Computed values

Formula, Symmetry, Case, Method, Result, measured
hexagonal AuPd, "P-6m2, #187", -, PBEsol, electron-phonon resistivity at 300 K 5.1 μΩ-cm, "AuPd (alloy, Fm-3m): resistivity 23.53 μΩ cm (293 K, recommended value from a critical evaluation of measurements)"
tetragonal ordered Hg0.25Cd0.75Te, "I-42m, #121", -, LAK, volume per atom 37.6 A^3/atom, -
KAlSe2, I4/mcm, -, evGW@r2SCAN, theoretical direct band gap 5.061 eV, -
trigonal Pb5CdS5Se, "P3m1, #156", +1% [0001] uniaxial strain, HSE06, a-axis lattice constant 4.172 Å; unit-cell parameter c 20.70 Å; theoretical density 7.387 g/cm³; average nearest-neighbor distance 2.926 Å; shortest S–neighbor distance in the first coordination shell 2.786 Å; distance from sulfur to the furthest atom in its first coordination sphere 3.015 Å, -